First-principles data

Task: estimate the r²SCAN result for Cd at the In position (CdIn) (site 1 of 2) in CsLaIn2I6 [#146] (12.5% Cd-doped).
Answer: a 8.712 angstrom, cell parameter along the c axis 23.18 angstrom, average nearest-neighbor distance at the 6-coordinate dopant site 3.329 angstrom and change in cell volume per atom -1.623 %

Task: estimate the r²SCAN+D3(BJ) result for As<sub>S</sub> (site 3 of 3) in PtHf<sub>2</sub>S<sub>6</sub> [P-3m1, No. 164] (1 in 24).
Answer: a 3.601 angstrom, cell parameter along the c axis 16.74 angstrom, average nearest-neighbor distance at the 3-coordinate dopant site 2.638 angstrom and change in cell volume per atom -1.133 %

Q: What does PBEsol give for P<sub>C</sub> (next to 1 H) in ZnC<sub>4</sub>H<sub>2</sub>O<sub>4</sub> [C2/c, No. 15] (12.5% P)?
A: The a is 7.190 angstrom, the lattice parameter b is 6.599 angstrom, the cell parameter along the c axis is 13.77 angstrom, the average nearest-neighbor distance at the doped site is 1.418 angstrom and the change in cell volume per atom is 3.569 %.

Task: estimate the r²SCAN result for Ga substituting for Si in SrPdAuSi2 [I-4m2] (1 in 10).
Answer: a 4.394 angstrom, cell parameter along the c axis 9.997 angstrom, average nearest-neighbor distance at the 5-coordinate dopant site 2.630 angstrom and change in cell volume per atom 1.053 %

Task: estimate the r²SCAN result for HgCdSe<sub>2</sub> [I-42d, No. 122].
Answer: a 6.154 angstrom and cell parameter along the c axis 12.33 angstrom

Task: estimate the r²SCAN result for P<sub>Te</sub> in A15 Nb<sub>3</sub>Te (1 in 8).
Answer: a 5.243 angstrom, average nearest-neighbor distance at the 12-coordinate dopant site 2.862 angstrom and change in cell volume per atom -1.487 %

Task: estimate the HSE06 result for a two-dimensional structure of InYI<sub>6</sub>.
Answer: a 7.546 angstrom and out-of-plane distance between the outermost atoms 3.444 angstrom

Task: estimate the r²SCAN result for Ga<sub>Si</sub> in PdPtSi [P4/nmm, No. 129] (1 in 8).
Answer: a 3.807 angstrom, cell parameter along the c axis 6.254 angstrom, average nearest-neighbor distance at the 9-coordinate dopant site 2.658 angstrom and change in cell volume per atom 0.390 %

Task: estimate the PBEsol result for SnMnCs<sub>2</sub>Te<sub>4</sub> [Fddd, No. 70].
Answer: a 6.611 angstrom, lattice parameter b 15.08 angstrom, cell parameter along the c axis 25.35 angstrom, crystal density 4.993 g/cm³, mean NN distance 3.015 angstrom and minimum nearest-neighbour distance 2.726 angstrom
When it is measured, a = 6.819, b = 15.063, c = 25.967 Å (diffraction, on the paper's own axes).

Q: What does r²SCAN give for Zn<sub>Al</sub> in Al<sub>2</sub>La<sub>6</sub>NO [Fm-3m, No. 225] (1 in 8)?
A: The a is 10.13 angstrom, the average nearest-neighbor distance at the 12-coordinate dopant site is 3.593 angstrom and the change in cell volume per atom is -0.136 %.

Q: What does r²SCAN give for Bi<sub>Ti</sub> in ZnTi<sub>2</sub>N MAX phase (25% Bi)?
A: The a is 3.120 angstrom, the cell parameter along the c axis is 15.07 angstrom, the average nearest-neighbor distance at the 3-coordinate dopant site is 3.016 angstrom and the change in cell volume per atom is 22.07 %.

Q: What does r²SCAN give for Pt<sub>Al</sub> in B2 AlPd [Pm-3m, No. 221] (12.5% Pt)?
A: The a is 3.061 angstrom, the average nearest-neighbor distance at the 8-coordinate dopant site is 2.727 angstrom and the change in cell volume per atom is 0.904 %.

Q: What does r²SCAN give for Pt<sub>Ir</sub> in ZnNi<sub>8</sub>Ir<sub>2</sub> [C2/m, No. 12] (1 in 6)?
A: The a is 12.76 angstrom, the lattice parameter b is 3.602 angstrom, the cell parameter along the c axis is 5.686 angstrom, the average nearest-neighbor distance at the 12-coordinate dopant site is 2.564 angstrom and the change in cell volume per atom is 0.280 %.

Q: What does PBEsol give for a (100)-oriented slab of CoZrHfAs (about 10 Å thick (on the ordered crystal's own axes))?
A: The a is 3.650 angstrom, the lattice parameter b is 7.465 angstrom, the mean NN distance is 2.511 angstrom and the out-of-plane distance between the outermost atoms is 8.633 angstrom.

Q: What does r²SCAN give for Sb substituting for Sn (site 2 of 3) in La2PdCu3Sn4 [C222] (1 in 12)?
A: The a is 6.458 angstrom, the lattice parameter b is 6.452 angstrom, the cell parameter along the c axis is 10.50 angstrom, the average nearest-neighbor distance at the 4-coordinate dopant site is 2.658 angstrom and the change in cell volume per atom is 0.246 %.

Q: What does PBEsol give for Ni substituting for Co (site 5 of 7) in CoCu [P3m1] (4.76% Ni)?
A: The a is 2.473 angstrom, the cell parameter along the c axis is 28.70 angstrom, the average nearest-neighbor distance at the 12-coordinate dopant site is 2.471 angstrom and the change in cell volume per atom is -0.055 %.